Simulation summary

Gd3ScN (Pm-3m); HSE06; lowest optical phonon at the zone centre (negative if imaginary): 65.43 cm⁻¹
La3YS6 (P3m1), -1.5% biaxial strain in the (11-20) plane; r²SCAN; volume: 26 Å³/atom
Sr3Zn3Bi2AsH3 (R3); PET-OMAD-S (machine-learned potential); transverse speed of sound in a polycrystal: 2.004 km/s; elastic Debye temperature: 242.0 K
BaZnO2 (P3121); rigid-ion Morse (force field); volume: 17 Å³/atom; vs observed: volume 16.84 Å³/atom (diffraction)
ordered Sc0.5Al0.5YN2 (I-4); GGA-PBEsol; formation energy: -1.5 eV/atom
B4P3N (Imm2); evGW@r2SCAN; calculated band gap: 1.1 eV
KSrPdAg (Amm2); SevenNet-l3i5 (machine-learned potential); volume: 32 Å³/atom
Sr2FeAuP2 (P-6m2); HSE06 (remark: not the ground state; doubtful: the run may have ended in a false, metastable or unconverged electronic or spin state); calculated band gap: 0.0 eV
rhombohedral CdSnO3; r2SCAN+rVV10; volume: 13 Å³/atom
V5Mo (P-3m1), +1.2% biaxial strain in the (0001) plane; LDA; density of states within about 0.2 eV of the Fermi level: 1.418 states/eV per atom
Si2CN4 (Aea2), +1.2% uniaxial strain along [100]; GFN1-xTB (tight binding) (remark: without LO-TO splitting); highest zone-center phonon frequency: 2264 cm-1
ordered ZnSi0.5Ge0.5Se3 (R3), +1.5% uniaxial strain along [0001], other dimensions held; r2SCAN+D3(BJ) (remark: without LO-TO splitting); highest zone-center phonon frequency: 360 cm-1
HfGe4SiN8 (R3m); HSE06; calculated band gap: 2.8 eV
Mg2Al2Te4Se (P-3m1); r2SCAN+D3(BJ) (remark: without LO-TO splitting); highest zone-center phonon frequency: 418 cm-1
Rb2Ag2TiSe4 (C222), on the lattice of K2Ag2TiSe4; r2SCAN+rVV10; calculated band gap: 1.5 eV
CdSnGe2P4 (I-4); r²SCAN; density: 4.509 g/cm³; mean distance to the nearest neighbour: 2.428 Å; lattice constant a: 6.127 Å; lattice constant c: 9.815 Å; mean distance from the Sn site to its 4 nearest neighbours: 2.621 Å
Fe3Pt3Sb2As (P-6); optB88-vdW; net magnetic moment: 0.9 μB/atom
Y2PtSi (Amm2); rev-vdW-DF2; density of states within about 0.2 eV of the Fermi level: 0.612 states/eV per atom; mean Fermi velocity: 3.201 10⁵ m/s
δ-Ga2O3; r²SCAN; lowest optical phonon at the zone centre (negative if imaginary): 144.7 cm⁻¹
ordered In0.5Ga0.25Al0.25Sb (P-4m2); PET-OMAD-S (machine-learned potential); elastic constant C44: 30.48 GPa; Poisson's ratio (Hill average): 0.276; Vickers hardness (empirical estimate): 3.514 GPa; longitudinal speed of sound in a polycrystal: 3.756 km/s; transverse speed of sound in a polycrystal: 2.088 km/s; elastic Debye temperature: 218.9 K
Mg2Zn3S3Te2 (R3m), +1% uniaxial strain along [1-100]; r²SCAN; energy relative to the unstrained cell: 0.528 meV/atom; uniaxial stress, positive in tension: 0.694 GPa
Na2TiTeO6 (R3), -2.4% biaxial strain in the (0001) plane, other dimensions held; rVV10; calculated smallest direct gap: 3.026 eV
Mg2NiAu3 (R-3m); GGA-PBEsol; formation energy: -0.3 eV/atom
Ti2InN (R-3m); GGA-PBEsol; volume: 14 Å³/atom